Relaxed structures from a DFT study of interstitial K in CdS (F-43m)

They can include metastable forms and reference structures, such as a clean host or a free molecule. Learned potentials proposed many of the starting structures, and made any amorphous part.

A periodic cell (Cd27KS27, charge +1), relaxed in r2SCAN:
55
Lattice="-8.8163 0 8.8163 0 8.8163 8.8163 -8.8163 8.8163 0" pbc="T T T"
Cd -5.875 2.946 2.943
Cd -8.817 5.884 2.934
Cd -2.94 5.879 2.942
Cd -11.748 8.815 2.936
Cd -5.881 8.819 2.937
Cd -8.812 11.752 2.939
S -4.408 4.407 4.409
S -7.339 7.332 4.401
S -10.295 10.29 4.402
Cd -8.818 8.817 5.795
Cd -2.943 2.947 5.873
Cd -5.876 5.879 5.876
Cd -14.698 8.817 5.886
Cd -8.817 14.699 5.888
Cd -11.563 6.07 6.066
Cd -6.072 11.564 6.071
S -7.336 4.39 7.338
S -4.396 7.331 7.34
S -13.233 10.292 7.338
S -10.295 13.226 7.342
S -10.168 7.45 7.47
S -7.455 10.162 7.462
Cd -8.816 0.005 8.817
Cd -8.816 5.782 8.819
Cd -11.843 8.819 8.817
Cd -5.788 8.816 8.819
Cd -14.695 11.755 8.822
Cd -8.816 11.835 8.818
Cd -2.938 11.752 8.813
Cd -11.75 14.699 8.82
Cd -5.884 14.698 8.815
S -7.464 7.453 10.17
S -10.177 10.165 10.179
S -10.294 4.388 10.299
S -13.234 7.331 10.296
S -16.161 10.282 10.289
S -4.396 10.289 10.301
S -13.222 13.222 10.294
S -7.338 13.227 10.298
S -10.285 16.157 10.288
Cd -6.073 6.082 11.585
Cd -11.567 11.578 11.554
Cd -8.817 8.82 11.843
S -10.291 7.332 13.237
S -13.225 10.286 13.225
S -7.334 10.289 13.237
S -16.159 13.216 13.236
K -13.225 13.222 13.228
S -10.289 13.219 13.221
S -13.222 16.156 13.231
Cd -11.753 8.822 14.696
Cd -8.821 11.753 14.696
S -10.286 10.281 16.163
S -13.229 13.216 16.162
S -16.163 16.158 16.165

A periodic cell (Cd64KS64, charge +1), relaxed in r2SCAN:
129
Lattice="-11.755 0 11.755 0 11.755 11.755 -11.755 11.755 0" pbc="T T T"
Cd -0.003 0.003 0.003
Cd -2.938 2.938 0
Cd -5.872 5.87 0.005
Cd -8.824 8.822 0.007
Cd -2.936 0.003 2.936
Cd -5.863 2.94 2.941
Cd -0.001 2.938 2.938
Cd -8.815 5.878 2.946
Cd -2.941 5.862 2.942
Cd -11.753 8.829 2.94
Cd -5.879 8.814 2.946
Cd -8.831 11.752 2.941
S -4.411 4.407 4.414
S -7.346 7.343 4.409
S -10.282 10.278 4.412
S -13.223 13.222 4.407
Cd -5.868 0.007 5.87
Cd -8.814 2.946 5.879
Cd -2.939 2.94 5.865
Cd -11.747 5.878 5.878
Cd -5.881 5.881 5.881
Cd -0.005 5.871 5.873
Cd -14.685 8.823 5.87
Cd -8.812 8.813 5.881
Cd -2.946 8.815 5.879
Cd -5.879 11.748 5.878
Cd -11.753 11.753 5.864
Cd -8.822 14.687 5.872
S -7.346 4.406 7.347
S -10.284 7.344 7.347
S -4.408 7.343 7.348
S -13.219 10.279 7.341
S -7.346 10.282 7.347
S -16.166 13.225 7.343
S -10.281 13.216 7.341
S -13.228 16.164 7.342
Cd -8.824 0.009 8.826
Cd -11.753 2.94 8.83
Cd -5.879 2.946 8.815
Cd -14.689 5.871 8.82
Cd -8.812 5.881 8.812
Cd -2.946 5.878 8.816
Cd -11.748 8.814 8.815
Cd -5.881 8.813 8.813
Cd -0.01 8.823 8.826
Cd -8.815 11.748 8.815
Cd -14.643 11.803 8.773
Cd -2.941 11.753 8.83
Cd -11.805 14.642 8.772
Cd -5.872 14.689 8.819
Cd -17.429 9.022 9.017
Cd -9.023 17.43 9.021
S -10.281 4.408 10.281
S -13.219 7.336 10.281
S -7.346 7.343 10.285
S -10.278 10.275 10.279
S -4.41 10.278 10.282
S -19.107 13.227 10.284
S -13.223 13.219 10.302
S -7.338 13.216 10.281
S -16.168 16.165 10.281
S -13.229 19.104 10.284
S -16.027 10.414 10.424
S -10.418 16.022 10.421
Cd -5.878 5.879 11.748
Cd -8.814 8.814 11.747
Cd -11.746 11.744 11.748
Cd -14.702 14.7 11.748
Cd -8.83 2.941 11.755
Cd -11.753 5.862 11.752
Cd -14.643 8.767 11.806
Cd -2.941 8.829 11.755
Cd -17.678 11.804 11.806
Cd -5.862 11.753 11.752
Cd -8.768 14.641 11.806
Cd -11.804 17.674 11.805
S -13.224 4.403 13.225
S -16.167 7.335 13.231
S -10.281 7.336 13.219
S -19.109 10.278 13.23
S -13.223 10.295 13.226
S -7.339 10.279 13.219
S -22.042 13.222 13.225
S -16.149 13.22 13.226
S -10.299 13.219 13.225
S -4.405 13.222 13.224
S -13.223 16.143 13.225
S -19.108 16.165 13.221
S -7.339 16.163 13.23
S -16.166 19.104 13.221
S -10.281 19.104 13.23
S -13.224 22.04 13.225
Cd -11.804 8.767 14.644
Cd -8.77 11.803 14.644
Cd -17.679 14.643 14.644
Cd -14.643 17.674 14.644
Cd -8.822 5.873 14.689
Cd -5.87 8.823 14.687
Cd -14.702 11.744 14.702
Cd -11.746 14.699 14.702
S -10.421 10.416 16.028
S -16.03 16.024 16.03
S -13.226 13.221 16.148
S -13.229 7.336 16.168
S -16.169 10.275 16.17
S -19.109 13.216 16.167
S -7.34 13.225 16.168
S -22.039 16.161 16.165
S -10.279 16.165 16.169
S -19.103 19.104 16.166
S -13.219 19.104 16.167
S -16.162 22.038 16.163
Cd -9.021 9.03 17.443
Cd -17.43 17.439 17.417
Cd -11.806 11.805 17.677
Cd -14.645 14.644 17.678
S -13.229 10.279 19.109
S -16.167 13.216 19.109
S -10.281 13.226 19.108
S -19.102 16.164 19.1
S -13.219 16.164 19.108
S -22.039 19.1 19.107
K -19.102 19.098 19.103
S -16.165 19.1 19.099
S -19.1 22.038 19.106
S -13.224 13.222 22.043
S -16.164 16.161 22.039
S -19.103 19.099 22.039
S -22.041 22.038 22.042

A periodic cell (Cd27KS27, charge +1), relaxed in r2SCAN:
55
Lattice="-8.8163 0 8.8163 0 8.8163 8.8163 -8.8163 8.8163 0" pbc="T T T"
Cd -5.876 5.879 0.008
Cd -2.927 5.86 2.958
Cd -8.789 11.736 2.953
S -7.245 7.408 4.343
S -4.37 4.34 4.399
S -10.302 10.284 4.395
K -8.804 5.872 5.884
Cd -5.691 5.856 5.882
Cd -14.695 8.792 5.908
Cd -2.932 8.784 5.875
Cd -8.808 8.988 5.903
Cd -11.738 11.732 5.919
Cd -5.878 11.739 5.875
Cd -8.812 14.67 5.901
S -7.267 4.301 7.435
S -4.372 7.338 7.393
S -10.36 7.4 7.439
S -13.218 10.254 7.353
S -7.306 10.286 7.4
S -10.27 13.191 7.371
Cd -17.616 8.806 8.82
Cd -5.866 8.791 8.847
Cd -8.823 11.733 8.844
Cd -2.951 11.729 8.824
Cd -11.742 14.648 8.834
Cd -11.808 8.851 8.891
Cd -14.63 11.678 8.883
Cd -8.829 5.861 9
S -10.308 4.345 10.322
S -13.209 7.303 10.301
S -7.323 7.338 10.33
S -16.161 10.257 10.298
S -10.271 10.253 10.305
S -4.402 10.256 10.297
S -13.219 13.203 10.305
S -7.306 13.172 10.275
S -10.302 16.165 10.269
Cd -8.783 14.695 11.589
Cd -14.613 8.857 11.706
Cd -11.801 11.677 11.717
Cd -8.836 8.783 11.775
Cd -5.866 11.714 11.763
Cd -14.696 14.653 11.774
Cd -11.756 17.62 11.759
S -10.279 7.307 13.245
S -7.322 10.223 13.213
S -10.352 13.13 13.156
S -16.163 13.198 13.244
S -13.249 16.164 13.208
S -13.214 10.262 13.253
Cd -8.814 11.573 14.698
Cd -11.919 14.678 14.702
S -10.309 10.236 16.191
S -13.248 13.181 16.196
S -16.163 16.137 16.178

A periodic cell (Cd27KS27, charge +1), relaxed in HSE06:
55
Lattice="-8.8163 0 8.8163 0 8.8163 8.8163 -8.8163 8.8163 0" pbc="T T T"
Cd -5.875 2.946 2.943
Cd -8.817 5.884 2.934
Cd -2.94 5.879 2.942
Cd -11.748 8.815 2.936
Cd -5.881 8.819 2.937
Cd -8.812 11.752 2.939
S -4.408 4.407 4.409
S -7.339 7.332 4.401
S -10.295 10.29 4.402
Cd -8.818 8.817 5.795
Cd -2.943 2.947 5.873
Cd -5.876 5.879 5.876
Cd -14.698 8.817 5.886
Cd -8.817 14.699 5.888
Cd -11.563 6.07 6.066
Cd -6.072 11.564 6.071
S -7.336 4.39 7.338
S -4.396 7.331 7.34
S -13.233 10.292 7.338
S -10.295 13.226 7.342
S -10.168 7.45 7.47
S -7.455 10.162 7.462
Cd -8.816 0.005 8.817
Cd -8.816 5.782 8.819
Cd -11.843 8.819 8.817
Cd -5.788 8.816 8.819
Cd -14.695 11.755 8.822
Cd -8.816 11.835 8.818
Cd -2.938 11.752 8.813
Cd -11.75 14.699 8.82
Cd -5.884 14.698 8.815
S -7.464 7.453 10.17
S -10.177 10.165 10.179
S -10.294 4.388 10.299
S -13.234 7.331 10.296
S -16.161 10.282 10.289
S -4.396 10.289 10.301
S -13.222 13.222 10.294
S -7.338 13.227 10.298
S -10.285 16.157 10.288
Cd -6.073 6.082 11.585
Cd -11.567 11.578 11.554
Cd -8.817 8.82 11.843
S -10.291 7.332 13.237
S -13.225 10.286 13.225
S -7.334 10.289 13.237
S -16.159 13.216 13.236
K -13.225 13.222 13.228
S -10.289 13.219 13.221
S -13.222 16.156 13.231
Cd -11.753 8.822 14.696
Cd -8.821 11.753 14.696
S -10.286 10.281 16.163
S -13.229 13.216 16.162
S -16.163 16.158 16.165

A periodic cell (Cd27KS27, net moment 1 μB), relaxed in HSE06:
55
Lattice="-8.8163 0 8.8163 0 8.8163 8.8163 -8.8163 8.8163 0" pbc="T T T"
Cd -5.875 2.946 2.943
Cd -8.817 5.884 2.934
Cd -2.94 5.879 2.942
Cd -11.748 8.815 2.936
Cd -5.881 8.819 2.937
Cd -8.812 11.752 2.939
S -4.408 4.407 4.409
S -7.339 7.332 4.401
S -10.295 10.29 4.402
Cd -8.818 8.817 5.795
Cd -2.943 2.947 5.873
Cd -5.876 5.879 5.876
Cd -14.698 8.817 5.886
Cd -8.817 14.699 5.888
Cd -11.563 6.07 6.066
Cd -6.072 11.564 6.071
S -7.336 4.39 7.338
S -4.396 7.331 7.34
S -13.233 10.292 7.338
S -10.295 13.226 7.342
S -10.168 7.45 7.47
S -7.455 10.162 7.462
Cd -8.816 0.005 8.817
Cd -8.816 5.782 8.819
Cd -11.843 8.819 8.817
Cd -5.788 8.816 8.819
Cd -14.695 11.755 8.822
Cd -8.816 11.835 8.818
Cd -2.938 11.752 8.813
Cd -11.75 14.699 8.82
Cd -5.884 14.698 8.815
S -7.464 7.453 10.17
S -10.177 10.165 10.179
S -10.294 4.388 10.299
S -13.234 7.331 10.296
S -16.161 10.282 10.289
S -4.396 10.289 10.301
S -13.222 13.222 10.294
S -7.338 13.227 10.298
S -10.285 16.157 10.288
Cd -6.073 6.082 11.585
Cd -11.567 11.578 11.554
Cd -8.817 8.82 11.843
S -10.291 7.332 13.237
S -13.225 10.286 13.225
S -7.334 10.289 13.237
S -16.159 13.216 13.236
K -13.225 13.222 13.228
S -10.289 13.219 13.221
S -13.222 16.156 13.231
Cd -11.753 8.822 14.696
Cd -8.821 11.753 14.696
S -10.286 10.281 16.163
S -13.229 13.216 16.162
S -16.163 16.158 16.165

A periodic cell (Cd27KS27, charge +1), relaxed in DD-RSH-CAM:
55
Lattice="-8.8163 0 8.8163 0 8.8163 8.8163 -8.8163 8.8163 0" pbc="T T T"
Cd -2.936 2.934 0.001
Cd -5.885 5.884 0.003
Cd -2.93 0.004 2.933
Cd -5.872 2.947 2.945
Cd -8.814 5.886 2.932
Cd -2.942 5.877 2.942
Cd -5.882 8.818 2.936
Cd -8.815 11.75 2.937
S -4.407 4.406 4.41
S -7.339 7.333 4.403
S -10.294 10.288 4.406
Cd -8.817 8.816 5.803
Cd -5.885 0.006 5.889
Cd -2.945 2.948 5.873
Cd -5.874 5.877 5.875
Cd -0.004 5.886 5.891
Cd -11.574 6.064 6.058
Cd -6.063 11.577 6.062
S -7.337 4.392 7.339
S -4.398 7.333 7.34
S -13.23 10.29 7.342
S -10.294 13.223 7.343
S -10.179 7.439 7.458
S -7.444 10.172 7.453
Cd -8.817 0.006 8.817
Cd -5.882 2.937 8.819
Cd -8.815 5.79 8.819
Cd -2.932 5.886 8.817
Cd -11.835 8.817 8.817
Cd -5.796 8.814 8.819
Cd -8.816 11.828 8.818
S -7.453 7.442 10.182
S -10.186 10.175 10.188
S -10.294 4.391 10.299
S -13.233 7.332 10.295
S -16.161 10.281 10.289
S -4.4 10.287 10.298
S -13.222 13.222 10.294
S -7.339 13.223 10.296
S -10.284 16.158 10.288
Cd -6.061 6.072 11.59
Cd -11.574 11.586 11.563
Cd -8.818 8.819 11.835
S -10.292 7.331 13.235
S -13.224 10.287 13.225
S -7.336 10.288 13.233
S -16.159 13.218 13.234
K -13.225 13.221 13.228
S -10.291 13.219 13.222
S -13.222 16.155 13.231
Cd -11.751 8.819 14.697
Cd -8.818 11.751 14.698
S -10.287 10.281 16.163
S -13.228 13.217 16.161
S -16.162 16.158 16.167

A periodic cell (Cd27KS27, net moment 1 μB), relaxed in DD-RSH-CAM:
55
Lattice="-8.8163 0 8.8163 0 8.8163 8.8163 -8.8163 8.8163 0" pbc="T T T"
Cd -5.875 2.946 2.943
Cd -8.817 5.884 2.934
Cd -2.94 5.879 2.942
Cd -11.748 8.815 2.936
Cd -5.881 8.819 2.937
Cd -8.812 11.752 2.939
S -4.408 4.407 4.409
S -7.339 7.332 4.401
S -10.295 10.29 4.402
Cd -8.818 8.817 5.795
Cd -2.943 2.947 5.873
Cd -5.876 5.879 5.876
Cd -14.698 8.817 5.886
Cd -8.817 14.699 5.888
Cd -11.563 6.07 6.066
Cd -6.072 11.564 6.071
S -7.336 4.39 7.338
S -4.396 7.331 7.34
S -13.233 10.292 7.338
S -10.295 13.226 7.342
S -10.168 7.45 7.47
S -7.455 10.162 7.462
Cd -8.816 0.005 8.817
Cd -8.816 5.782 8.819
Cd -11.843 8.819 8.817
Cd -5.788 8.816 8.819
Cd -14.695 11.755 8.822
Cd -8.816 11.835 8.818
Cd -2.938 11.752 8.813
Cd -11.75 14.699 8.82
Cd -5.884 14.698 8.815
S -7.464 7.453 10.17
S -10.177 10.165 10.179
S -10.294 4.388 10.299
S -13.234 7.331 10.296
S -16.161 10.282 10.289
S -4.396 10.289 10.301
S -13.222 13.222 10.294
S -7.338 13.227 10.298
S -10.285 16.157 10.288
Cd -6.073 6.082 11.585
Cd -11.567 11.578 11.554
Cd -8.817 8.82 11.843
S -10.291 7.332 13.237
S -13.225 10.286 13.225
S -7.334 10.289 13.237
S -16.159 13.216 13.236
K -13.225 13.222 13.228
S -10.289 13.219 13.221
S -13.222 16.156 13.231
Cd -11.753 8.822 14.696
Cd -8.821 11.753 14.696
S -10.286 10.281 16.163
S -13.229 13.216 16.162
S -16.163 16.158 16.165
